Simulation summary

DFT-PBEsol run on InSe, atomically thin sheet finished: calculated band gap = 1.64 eV
PBE0@PBE run on hexagonal Rb₃Sb, -1.5% uniaxial deformation along [11̄00] finished: calculated band gap = 1.27 eV [experimental value: Rb3Sb (cubic): band gap 1.0 eV (p-type photocathode)]
DFT-PBEsol run on InAl₅N₆ (space group P3m1) (remark: without LO-TO splitting) finished: highest zone-center phonon frequency = 838 cm⁻¹
PET-OMat-S (machine-learned potential) run on ordered Mg₀.₅Cd₀.₅Te (space group R3m), (0001) plane strained biaxially by -2% finished: volume = 34.6 Å³ per atom
DFT-PBE run on NbTaN2 (space group P-3m1), on the lattice of HfTaN2 finished: density of states within about 0.2 eV of the Fermi level = 0.361 states/eV per atom, mean Fermi velocity = 3.841 10⁵ m/s
DFT-PBEsol run on LuYAl₂O₆ (space group P4/mmm), external pressure of 6 GPa finished: hole mass (harmonic mean over directions) = 0.718 m_e
PET-MAD-S 1.6 (machine-learned potential) run on ordered Si₀.₅Ge₀.₂₅Sn₀.₂₅ (space group P4̄m2), (110) plane strained biaxially by +1%, remaining dimensions unchanged (remark: without LO-TO splitting) finished: highest zone-center phonon frequency = 370 cm⁻¹
DFT-PBEsol run on Sn3Ge5 (space group Pm) finished: formation energy = 0.05 eV per atom
PBE+U run on YCrO₃ (space group Pnma) finished: lattice constant a = 5.599 Å, lattice constant b = 7.651 Å, lattice constant c = 5.306 Å [experimental value: a = 5.244, b = 5.524, c = 7.536 Å (orthorhombic distorted perovskite, ceramic, 300 K, Pbnm setting, powder XRD, on the paper's own axes)]
DFT (r2SCAN) run on Mg₃Hf₂O₇ (space group Cmc2₁), (001) plane strained biaxially by +4.5% finished: mean electron effective mass = 0.43 electron masses
DFT-PBEsol run on AgAsSSe (space group P2₁/m) finished: mean distance from the As site to its 6 nearest neighbours = 2.647 Å
DFT-PBEsol run on Pb₂ZrNbO₆ (space group P4/mmm), +1.5% uniaxial deformation along [110] finished: mean transverse strain = -0.537 %
DFT-PBE run on YScIn₂N₄ (space group P1̄) finished: formation energy = -0.72 eV per atom
EAM (force field) run on 4H-Au (space group P63/mmc) finished: elastic constant C44 = 22.45 GPa
B3LYP run on Cu2CN2 (space group I4/mmm), -2.25% biaxial strain in the (100) plane finished: calculated smallest direct gap = 3.175 eV
SevenNet-0 (machine-learned potential) run on InCo2Sb (space group P-6m2) (remark: doubtful: it relaxed to a cell whose proportions differ from the given one's by over 8%) finished: formation energy = 0.04 eV per atom
DFT-PBEsol run on ordered Sn₀.₄Si₀.₆ (space group R3̄m) (remark: without LO-TO splitting) finished: highest zone-center phonon frequency = 448 cm⁻¹
DFT-PBEsol run on beta-tridymite SiO2 (space group P63/mmc), -1.2% uniaxial strain along [11-20] (remark: doubtful) finished: hole mass (harmonic mean over directions) = 1.440 m_e
DFT-PBE run on ordered In₀.₅Al₀.₅As₀.₅Sb₀.₂₅P₀.₂₅ (space group P1), P1 ordered phase, 67% dissimilar pairs finished: formation energy = -0.29 eV per atom
DFT-PBEsol run on WCoGe (space group P3112) finished: density of states within about 0.2 eV of the Fermi level = 0.826 states/eV per atom
PW91 run on ordered Cd₀.₅Hg₀.₅S₀.₇₅Se₀.₂₅ (space group P3m1) finished: volume = 27.4 Å³ per atom
DFT-PBEsol run on ordered Si₁.₅Ge₀.₅C (space group Imm2), (001) plane strained biaxially by -4.5% (remark: doubtful) finished: energy relative to the unstrained cell = 51.62 meV/atom
DFT (LDA) run on Mn₂Co₄GaSn (space group R3̄m) finished: net magnetic moment = 1.15 μB per atom
PET-OMat-S (machine-learned potential) run on ordered ZnTe₀.₂₅Se₀.₇₅ (space group P4̄3m) finished: volume = 25.1 Å³ per atom
DFT-PBE run on PdSeS (space group Pca21) finished: calculated band gap = 0.00 eV [experimental value: PdSeS (alloy, Pbca): band gap 0.65 eV]
PET-OMat-S (machine-learned potential) run on cubic Li₃Bi (space group Fm3̄m) finished: volume = 19.0 Å³ per atom
r2SCAN+rVV10 run on Sc₂Se₃ (space group R3̄m) finished: calculated smallest direct gap = 2.141 eV [experimental value: Sc2Se3 (Fddd): band gap 2.13 eV]
DFT-PBEsol run on CoMn (space group R3̄m) (remark: doubtful) finished: volume = 10.1 Å³ per atom
hybrid DFT (HSE06) run on ordered Ga₀.₆Al₀.₄As₀.₈Sb₀.₂ (space group R3m) finished: calculated band gap = 0.60 eV
DFT-PBE run on RuZr₂N₃ (space group P3̄m1), cell parameters taken from TiZr₂N₃ finished: mean distance to the nearest neighbour = 2.217 Å, mean distance from the Ru site to its 6 nearest neighbours = 2.151 Å
DFT (r2SCAN) run on ordered PtGe₀.₁₂₅Si₀.₈₇₅ (space group Pm) finished: calculated band gap = 0.00 eV
DFT (LDA) run on MoSSe (space group P6̄m2) finished: hole mass (harmonic mean over directions) = 0.800 m_e